DFT results

[r2SCAN] AgCuFe2Te4 [#23]: volume = 27.1 Å³/atom
[r2SCAN] K3Ba(C2)(CN)3 [#38]: volume = 22.9 Å³/atom
[r2SCAN+rVV10] Cs4NaBr3 [Im-3m]: volume = 43.0 Å³/atom
[PBE] CsVTe2 [#119]: volume = 38.3 Å³/atom
[r2SCAN] Li5YbMgBi3 [I4mm]: volume = 22.3 Å³/atom
[r2SCAN+rVV10] HgCl [#43]: volume = 26.6 Å³/atom; vs expt.: HgCl (I4/mmm): volume 27.35 Å³/atom (diffraction)
[r2SCAN] Rb3CrSe4 [#42]: volume = 34.7 Å³/atom
[r2SCAN+rVV10] Sr2Lu2S5 [#12]: volume = 24.6 Å³/atom
[r2SCAN+rVV10] Pt2SBr2 [#47]: volume = 22.9 Å³/atom
[r2SCAN+rVV10] PmTeCl [#129]: volume = 26.6 Å³/atom
[r2SCAN] RbO4 [#121]: volume = 20.3 Å³/atom
[r2SCAN+rVV10] Th2N2S [#164]: volume = 19.2 Å³/atom